hexagonal NbWS$_{4}$ (P$\bar{6}$m2), biaxially strained by +3% in the (0001) plane / PBE / theoretical E$_{gap}$ 0.00 eV
FeSi-type OsSi / HSE06@PBE / theoretical E$_{gap}$ 1.05 eV [measured: band gap 0.34 eV (direct)]
tetragonal AlGaSb$_{2}$ (P4/mmm) / PBE+D3 / formation enthalpy 0.03 eV per atom
trigonal Cd$_{2}$Be$_{2}$S$_{3}$Te (P3m1) / PBEsol / theoretical E$_{gap}$ 0.00 eV
trigonal LaYO$_{3}$ (P3m1), uniaxially strained by -0.75% along [0001] / SCAN / effective mass of electrons 1.00 m_0
CoTa2O6 (P42/mnm), +1.5% uniaxial strain along [100] / PBEsol / maximum site-projected spin moment 2.550 μ_B / strain energy per atom 0.952 meV per atom / uniaxial stress (tension positive) 1.928 GPa
SnGeBi$_{4}$Te$_{8}$, ultrathin sheet, biaxial strain ε$_{∥}$ = +3.6% / PBE / effective mass of electrons 0.10 m_0
tetragonal La$_{2}$Rh$_{2}$In (P4/mbm), lattice fixed to that of La$_{2}$Rh$_{2}$Cd / PBEsol / N(E) within ~0.2 eV of E$_{F}$ 0.593 states/eV per atom
monoclinic NaY$_{2}$ScS$_{4}$ (C2/m) / PET-MAD-S 1.6 (machine-learned potential) / average volume per atom 20.5 Å³ per atom
tetragonal Zr$_{5}$C$_{2}$N$_{3}$ (I4/mmm) / MACE-MPA-0 (machine-learned potential) / minimum optical phonon frequency ω$_{min}$ at the Γ point (imaginary modes negative) 111.0 cm⁻¹
ZrNi2Sb (P63/mmc) / PBEsol / mass per unit volume 8.838 g/cm3 / average distance from each atom to its closest neighbor 2.581 angstrom / unit cell dimension a 4.185 angstrom / c-axis length 8.186 angstrom / average Zr-site bond length (14 nearest neighbors) 2.930 angstrom
trigonal YScGaN$_{3}$ (P3m1) / GLLB-SC / theoretical E$_{gap}$ 2.39 eV
CaCd2 (P6/mmm) / PBEsol / N(E) within ~0.4 eV of E$_{F}$ 0.568 states/eV per atom / highest Gamma-point phonon wavenumber of the calculated cell 193.7 cm⁻¹
Na2HgSn (F-43m) / AM05 / formation enthalpy -0.20 eV per atom
wurtzite BeO, biaxially strained by +2.4% in the (0001) plane / Tersoff (force field) / average volume per atom 7.7 Å³ per atom [measured: unstrained BeO (P63mc): volume 6.90 Å³/atom (diffraction)]
monoclinic NbVW$_{2}$ (P2/m) / PBE / average volume per atom 15.9 Å³ per atom
tetragonal Ca$_{5}$Cl$_{2}$Br$_{8}$ (P4/n) / PBEsol (remark: without LO-TO splitting) / ω$_{max}$(Γ) 228 cm⁻¹
trigonal NaBiTeSe (P3m1), P3m1 chemical order, 33% hetero-pairs / PBE+D3 / average volume per atom 37.6 Å³ per atom
orthorhombic CoPdGeSi (Pmn2$_{1}$) / MACE-MPA-0 (machine-learned potential) / average volume per atom 14.0 Å³ per atom
CoAg2Cu (Pmm2), -3% biaxial strain in the (001) plane / PBEsol / maximum distance from Co to its first-shell neighbors 2.901 angstrom / lattice strain perpendicular to the (001) planes 4.125 %
tetragonal CaSrZr$_{2}$O$_{6}$ (P4/mmm) / revTPSS (remark: doubtful: it includes the strain energy of another functional's geometry) / formation enthalpy -3.23 eV per atom
tetragonal AgAsSe$_{2}$ (P4/mmm) / PET-OMat-S (machine-learned potential) / formation enthalpy 0.01 eV per atom [measured: AgAsSe2 (phase not stated): formation enthalpy -54.4 kJ/mol (298 K, EMF)]
orthorhombic GeSiO$_{4}$ (Cmmm), +4.5% shear, axes [010] and [100] / GW (G0W0 from LDA) / theoretical E$_{gap}$ 5.06 eV
rhombohedral Hg$_{4}$MgSeTe$_{4}$ (R3m) / revPBE+D3(BJ) / formation enthalpy -0.23 eV per atom